Computed values

[HSE06 hybrid DFT] In2PAs (space group Pmn2_1, No. 31): calculated lowest direct bandgap = 0.641 eV
[PET-OMat-S+D3(BJ) (machine-learned potential)] GeTi3O8 (space group P312, No. 149), uniaxially strained by -4.5% along [0001], zero transverse strain (remark: without LO-TO splitting): maximum zone-center phonon frequency (no LO-TO splitting) = 1056 cm⁻¹
[PET-OMat-S (machine-learned potential)] KMgSb (space group P4/nmm, No. 129): average volume per atom = 32.6 Å3/atom; vs expt.: volume 31.65 Å³/atom (diffraction)
[rev-vdW-DF2] Li2NbSe2 (space group P-4m2, No. 115), 67% unlike-species pairs, P-4m2 ordering: average volume per atom = 21.1 Å3/atom
[GGA-PBEsol] BaSrZr2S6 (space group P-6m2, No. 187): density ρ = 4.152 g/cm³, average nearest-neighbor distance ⟨dNN⟩ = 2.702 Å, lattice constant a = 6.717 Å, c-axis lattice parameter = 6.139 Å, mean distance between the zirconium site and the 6 closest atoms = 2.538 Å
[GGA-PBE] VMoN2 (space group P-3m1): DOS within ~0.2 eV of EF = 0.491 states/eV per atom, mean Fermi speed = 4.798 10⁵ m/s
[r2SCAN meta-GGA] MgZn3O4 (space group P3m1, No. 156): average volume per atom = 11.9 Å3/atom
[GFN1-xTB (tight binding)] Nb2S3Se, 2D slab: DOS within ~0.2 eV of EF = 1.418 states/eV per atom
[r2SCAN meta-GGA] VW (space group R-3m, No. 166) (remark: doubtful: it includes the strain energy of another functional's geometry): energy relative to the Cmmm ordering = 1.847 meV per atom
[GGA-PBE] As2Te3, sheet, +1.2% biaxial strain in its plane: IP = 4.89 eV
[PET-OMat-S (machine-learned potential)] TaWSe4 (space group P-6m2, No. 187) (remark: doubtful: it includes the strain energy of another functional's geometry): enthalpy of formation = -0.65 eV atom⁻¹
[GGA-PBE] SnSi4C5 (space group R3m, No. 160): softest optical mode frequency at q = 0 (negative if unstable) = 100.1 cm⁻¹, direction-averaged optical dielectric constant = 7.673
[DFT-LDA] TiSiC2 (space group P3m1, No. 156) (remark: without LO-TO splitting): maximum zone-center phonon frequency (no LO-TO splitting) = 837 cm⁻¹
[GGA-PBEsol] MnPtO3 (space group R3c, No. 161): density ρ = 9.105 g/cm³, average nearest-neighbor distance ⟨dNN⟩ = 1.986 Å, lattice constant a = 5.213 Å, c-axis lattice parameter = 13.86 Å, mean distance between the platinum site and the 6 closest atoms = 2.071 Å
[HSE06@PBE] willemite-II silicon nitride, uniaxial strain ε = +1.5% along [111]: calculated lowest direct bandgap = 5.612 eV; vs expt.: unstrained Si3N4 (cubic spinel, Fd-3m): band gap 4.8 eV (powder, soft X-ray absorption and emission spectroscopy)
[GGA-PBEsol] Y2Sc2GaN5 (space group C2/m, No. 12): average electron effective mass = 0.30 m_e